DFT results

[PBE] cubic AlP: mean electronic dielectric constant ε∞ = 8.141, n∞ (orientational average) = 2.853, double refraction (ne − no) = 0.000; vs measured: electronic permittivity = 7.54, refractive index = 3 (zincblende, at 500 nm)
[PBEsol] SnZnCu2S4 (space group Pmn21): a-axis lattice constant = 7.563 angstrom, b lattice parameter = 6.565 angstrom, lattice parameter c = 6.262 angstrom, ρ = 4.694 g/cc, mean nearest-neighbour (NN) spacing = 2.296 angstrom; vs measured: SnZnCu2S4 (tetragonal): density = 4.49 g/cm³ (directly measured)
[MACE-MPA-0 (machine-learned potential)] ordered Zr0.5Ti0.5C (space group Pmmn): formation enthalpy = -0.8 eV/atom
[PBE] ordered GeS0.2Se0.2Te0.6 (space group Cm), uniaxially strained by +3% along [010]: a-axis lattice constant = 7.480 angstrom, b lattice parameter = 4.224 angstrom, lattice parameter c = 16.59 angstrom, ρ = 5.477 g/cc, mean nearest-neighbour (NN) spacing = 2.681 angstrom, shortest Se–X distance (X in the first shell) = 2.626 angstrom